Computed values

TaTiAlO6 (space group P2, no. 3); DFT (r2SCAN); atomic volume 10.2 Å³ per atom
ZnCsSb (space group P4/nmm, no. 129); DFT (r2SCAN); atomic volume 33.6 Å³ per atom
BiLaOSe2 (space group P4/nmm, no. 129); DFT (r2SCAN); atomic volume 25.3 Å³ per atom
MoNbSr2O6 (space group P2_1/c, no. 14); r2SCAN+U; atomic volume 13.1 Å³ per atom
alpha-BeSO4; DFT (r2SCAN); atomic volume 11.6 Å³ per atom [observed: volume 11.59 Å³/atom (diffraction)]
Li3CrH2O2 (space group Cmmm); PBE0; atomic volume 8.0 Å³ per atom
MnNaIO6 (space group P312, no. 149); r2SCAN+U; atomic volume 12.4 Å³ per atom
ZrGeTe (space group P4/nmm, no. 129); DFT (PBE); atomic volume 22.0 Å³ per atom [observed: volume 21.42 Å³/atom (diffraction)]